First-principles data

With r2SCAN, we obtain for rhombohedral KNiV3O9 (R3) a largest spin moment on one atom of 1.660 μB.
Calculations on Cs6CoZnCl10 (I-42m) (-0.8% uniaxial strain along [110]) with PBEsol yield a largest spin moment on one atom of 2.380 μB, an energy relative to the unstrained cell of 0.174 meV/atom and a uniaxial stress, positive in tension of -0.144 GPa.
With HSE03, we obtain for orthorhombic NaV2O5 (Pmmn) a largest spin moment on one atom of 0.415 μB.
Calculations on double perovskite Ca2MnReO6 with r2SCAN yield a largest spin moment on one atom of 4.370 μB. Experimentally, Ca2MnReO6 (P21/c) has an ordered moment of 4.35 μB (for Mn, at 2 K, by neutron diffraction, on a powder).